formula	space group	case	method	calculated minimum direct band gap [eV]	measured
InScZnO4	#160	-	DFT-HSE06	3.496	-
Y3ScO6	#156	-	DFT-HSE06	5.858	-
BaSrTi2O6	#123	with the lattice vectors of BaSrHf2O6	revPBE	1.720	BaSrTi2O6 (alloy, Pm-3m): smallest direct gap = 3.96 eV (film, optical transmittance)
zinc-blende AlAs	#216	-	HSE06@PBE	2.535	smallest direct gap = 3.0 eV (zincblende)